CsTlBrF2 in Imm2, -1% uniaxial strain along [001]
functional: DFT-PBE
atomic volume: 29.3 Å³/atom

CaO$_6$PbZr$_2$ in P4/mmm, tetragonal
functional: DFT-r2SCAN
atomic volume: 14.1 Å³/atom

NTi, 3 GPa
functional: revPBE
atomic volume: 9.6 Å³/atom
experiment: NTi (Fm-3m) at ambient pressure: volume = 9.49 Å³/atom (diffraction)

Heusler Ag$_2$InLi
functional: WC
atomic volume: 17.3 Å³/atom
experiment: volume = 17.72 Å³/atom (diffraction)

Al$_3$Ga$_5$Te$_8$ in P3m1, trigonal
functional: DFT (LDA)
atomic volume: 29.0 Å³/atom

BaMo$_2$O$_6$Sr in P4/mmm, tetragonal, -1.2% (001) biaxial strain
functional: DFT-PBE
atomic volume: 13.1 Å³/atom

AlGa$_5$N$_6$ in R3, rhombohedral
functional: DFT-PBEsol
atomic volume: 11.2 Å³/atom

cubic AlGdO$_3$
functional: DFT-PBE
atomic volume: 10.4 Å³/atom
experiment: AlGdO3 (Pnma): volume = 10.38 Å³/atom (295 K, diffraction)

AuCo$_2$ in I4/mmm, tetragonal
functional: DFT-PBE
atomic volume: 13.4 Å³/atom

O$_6$Sr$_2$TiZr in P4/mcc, tetragonal
functional: DFT-PBEsol
atomic volume: 12.8 Å³/atom

InO$_3$Sc in P6$_3$/mmc, hexagonal
functional: DFT (LDA)
atomic volume: 12.4 Å³/atom

KRbAu2 in Fm-3m
functional: DFT-PBE
atomic volume: 34.8 Å³/atom